First-principles data

formula & symmetry & system & experiment & theory & remark & result \\
\hline
triclinic ZnCd5S4Te2 & P1, triclinic & - & - & r2SCAN meta-GGA & - & ΔEf -0.72 eV atom⁻¹ \\
rhombohedral CuCNSe & R3m, rhombohedral & - & - & DFT-LDA & - & lowest zone-centre optic mode frequency (negative when imaginary) 122.3 cm^-1 \\
rhombohedral ordered In0.6Ga0.4As0.4P0.6 & R3m, rhombohedral & - & - & r2SCAN meta-GGA & - & harmonic mean of the directional hole effective masses 0.124 m_e \\
monoclinic ordered InGaTe1.5Se1.5 & Cm, monoclinic & - & - & r2SCAN+rVV10 & doubtful: it includes the strain energy of another functional's geometry & ΔEf -0.50 eV atom⁻¹ \\
tetragonal HfNi2Si2 & I4/mmm, tetragonal & at 5 GPa & - & r2SCAN+rVV10 & - & density of states within about 0.2 eV of the Fermi energy 0.494 states/eV per atom \\
orthorhombic SiC & Pnnm, orthorhombic & - & SiC (cubic, F-43m): smallest direct gap = 6.0 eV (300 K) & DFT (PBEsol) & doubtful: the gap is so narrow that the bands may be crossed or inverted & calculated minimum direct band gap 1.664 eV \\
Sc2BiTe & C2/m & - & - & r2SCAN meta-GGA & - & cell parameter a 7.290 Å; unit-cell edge length b 4.209 Å; c lattice constant 7.286 Å; density 6.719 g/cc; average nearest-neighbor distance 2.970 Å; average distance between Sc and its 6 nearest neighbours 2.976 Å \\
monoclinic CuNbO3 & C2/m, monoclinic & +1% biaxial strain in the (001) plane & unstrained CuNbO3 (C2/m): smallest direct gap = 2.09 eV (powder, diffuse reflectance) & HSE06 hybrid DFT & - & calculated minimum direct band gap 2.376 eV; energy difference ΔE with respect to the unstrained lattice 1.052 meV per atom; average of the two in-plane principal stresses (tension taken as positive) 1.233 GPa \\
rhombohedral CoNi3 & R-3m, rhombohedral & +2.4% biaxial strain in the (0001) plane, other dimensions held & unstrained Co0.25Ni0.75 (alloy, fcc, Fm-3m): saturation moment per atom = 0.876 μB (298 K) & DFT (PBEsol) & - & magnetic moment 0.91 Bohr magnetons per atom \\
monoclinic YAgSe2 & C2/m, monoclinic & - & - & DFT (PBEsol) & - & average electronic part of the relative permittivity 8.684; orientationally averaged refractive index in the long-wavelength limit 2.947 \\
tetragonal ordered Ba0.5Ca0.5InAlTe4 & P422, tetragonal & - & - & r2SCAN meta-GGA & - & static dielectric constant ε0 12.3 \\
triclinic Al2AsPSe6Te2 & P1, triclinic & - & - & DFT (PBEsol) & doubtful & harmonic mean of the directional hole effective masses 0.484 m_e \\
orthorhombic Ag2CdHfSe2Te2 & Fmm2, orthorhombic & - & - & DFT (PBEsol) & - & calculated bandgap 0.60 eV \\
rhombohedral ZnCN2 & R-3m, rhombohedral & - & ZnCN2 (I-42d): volume = 13.16 Å³/atom (293 K, diffraction) & rVV10 & - & volume per atom 11.0 Å^3/atom \\
GaAsSSe3 & P1 & on the lattice of GaPSSe3 & - & DFT (PBEsol) & doubtful & static dielectric constant ε0 15.7 \\
rhombohedral CsIrTe2 & R-3m, rhombohedral & - & - & PET-OMat-S+D3(BJ) (machine-learned potential) & - & volume per atom 30.2 Å^3/atom \\
tetragonal ordered PbS0.25Se0.5Te0.25 & P4/mmm, tetragonal & - & - & SevenNet-l3i5 (machine-learned potential) & - & ΔEf -0.50 eV atom⁻¹ \\
stannite Cu2HgSiTe4 & I-42m & +3% biaxial strain in the (110) plane & - & HSE06 hybrid DFT & - & calculated bandgap 0.50 eV \\
tetragonal ordered K0.5Na1.5Se & P-4m2, tetragonal & - & - & PET-OMat-S (machine-learned potential) & - & volume per atom 29.9 Å^3/atom \\
monoclinic TiAu2 & P2/m, monoclinic & - & TiAu2 (I4/mmm): volume = 16.74 Å³/atom (diffraction) & PET-OMat-S (machine-learned potential) & - & volume per atom 17.5 Å^3/atom \\
tetragonal Cs2CaI4 & I4/mmm, tetragonal & +1.6% biaxial strain in the (001) plane & - & DFT (PBEsol) & without LO-TO splitting & highest phonon wavenumber at q = 0 (without LO–TO splitting) 177 cm^-1 \\
monoclinic LaLu3N2Se2F2 & Cm, monoclinic & +1% biaxial strain in the (010) plane & - & r2SCAN meta-GGA & - & lowest zone-centre optic mode frequency (negative when imaginary) 64.13 cm^-1; average electronic part of the relative permittivity 5.499; orientationally averaged refractive index in the long-wavelength limit 2.345 \\
orthorhombic Ag3Sn & - & +2% biaxial strain in the (001) plane & - & MACE-MPA-0 (machine-learned potential) & - & lowest zone-centre optic mode frequency (negative when imaginary) 45.82 cm^-1 \\
tetragonal Cu4Si & I4/m, tetragonal & - & - & r2SCAN meta-GGA & - & density of states within about 0.4 eV of the Fermi energy 0.243 states/eV per atom \\
SnSi3 & Pmmn & -2.25% biaxial strain in the (010) plane, other dimensions held & - & OFR2 & - & calculated bandgap 0.22 eV \\
orthorhombic Zn6SeSTe4 & I222, orthorhombic & -1.6% biaxial strain in the (010) plane & - & PET-OMat-S+D3(BJ) (machine-learned potential) & - & energy difference ΔE with respect to the unstrained lattice 4.041 meV per atom; average of the two in-plane principal stresses (tension taken as positive) -1.816 GPa \\
RbScGeBr3Cl3 & P1 & - & - & DFT-LDA & doubtful: it relaxed to a cell whose proportions differ from the given one's by over 8% & ΔEf -1.75 eV atom⁻¹ \\
tetragonal IrPd5As & P4/mmm, tetragonal & - & - & DFT (PBEsol) & without LO-TO splitting & highest phonon wavenumber at q = 0 (without LO–TO splitting) 245 cm^-1 \\
rhombohedral ordered Mg0.2Hg0.6Zn0.2Te & R3m, rhombohedral & at 4.5 GPa & - & r2SCAN+D3(BJ)-ATM & - & calculated minimum direct band gap 0.452 eV \\
Cd2SSe & Pmn21 & - & - & DFT (PBEsol) & - & lowest zone-centre optic mode frequency (negative when imaginary) 38.17 cm^-1; average lattice thermal conductivity at room temperature 8.226 W/mK; average lattice thermal conductivity of the isotopically pure crystal at room temperature 8.447 W/mK \\
orthorhombic BaPdSi2Ge & Fmm2, orthorhombic & - & - & BLYP & - & volume per atom 22.7 Å^3/atom \\
tetragonal CuAu2AsSe4 & I-42m, tetragonal & - & - & r2SCAN meta-GGA & doubtful: the cell and its end members may not have kept one structure & mixing energy relative to Cu3AsSe4 and Au3AsSe4 in the I-42m structure 16.16 meV per atom \\